Simulation summary

Crystal  Symmetry  System  Functional  Volume [Å³ per atom]  experiment
orthorhombic Ti2CuAl  Cmmm, no. 65  [100] axis strained uniaxially by +3.6%  GGA-PBEsol  14.9  -
Zr4Nb2C3N3  P-3m1  +3.6% uniaxial strain along [11-20]  PET-OMat-S (machine-learned potential)  12.3  -
hexagonal AgCu2Sn  P-6m2, no. 187  (0001) biaxial strain, ε = -0.8%  PET-OMAD-S (machine-learned potential)  17.2  -
orthorhombic KScPb2O6  Amm2, no. 38  -  SevenNet-l3i5 (machine-learned potential)  15.9  -
trigonal Ba2SbNbTe6  P-3m1, no. 164  -  r²SCAN  37.0  -
Au3AgCu4Sn4  Amm2  -  SevenNet-l3i5 (machine-learned potential)  18.8  -
cubic BaTiO3  Pm-3m  -2.4% uniaxial strain along [111]  GGA-PBEsol  12.3  unstrained BaTiO3 (Pm-3m): volume = 12.86 Å³/atom (diffraction)
trigonal CdZnS2  P3m1, no. 156  (10-10) biaxial strain, ε = +1%  MACE-MPA-0 (machine-learned potential)  23.4  -